How well do first-principles methods describe C8H8Cl2N4Pd (P-1)?

Volume
- calculated, r²SCAN+rVV10: 11.16 Å³/atom
- measured: 11.57 Å³/atom (150 K, diffraction)